DFT results

We ran r2SCAN+D3(BJ) on ordered AlP0.5As0.5 (space group R3m) (uniaxial [1-100] strain of -1%) and found that its atomic volume is 21.3 A^3/atom.
When Au4PbBi (space group F-43m) (+0.8% biaxial strain in the (001) plane) is calculated with PBE, the atomic volume is 22.4 A^3/atom.
When Al3Ta3As8 (space group P-6) is calculated with PET-OMat-S (machine-learned potential), the atomic volume is 25.5 A^3/atom.
We ran PBE on KPtIn (space group F-43m) and found that its atomic volume is 28.4 A^3/atom.
When MoMnN2 (space group P-6m2) (external pressure of 3 GPa) is calculated with PBEsol, the atomic volume is 8.9 A^3/atom.
We ran PBE on quartz-type GeO2 and found that its atomic volume is 14.4 A^3/atom. When it is measured, the volume is 13.53 Å³/atom (diffraction).
When ZnO is calculated with r²SCAN, the atomic volume is 11.9 A^3/atom. Experiment gives it a volume of 11.90 Å³/atom (293 K, diffraction).
When CoTa2 (space group I4/mcm) is calculated with EAM (force field), the atomic volume is 15.7 A^3/atom. In experiments on it, the volume is 15.49 Å³/atom (diffraction).
We ran GFN1-xTB (tight binding) on ordered Al0.5In0.5P0.5As0.5 (space group R3m) (biaxially strained by -0.8% in the (11-20) plane) and found that its atomic volume is 23.5 A^3/atom.
We ran PBEsol on half-Heusler YNiBi (space group F-43m) and found that its atomic volume is 21.8 A^3/atom.
When ordered Cs0.75Rb0.25 (space group Fm-3m) (biaxially strained by -2% in the (111) plane) is calculated with PBEsol, the atomic volume is 98.5 A^3/atom.
We ran PET-OMat-S (machine-learned potential) on Ba2HfZrTe6 (space group P-3m1) (at 1 GPa) and found that its atomic volume is 33.8 A^3/atom.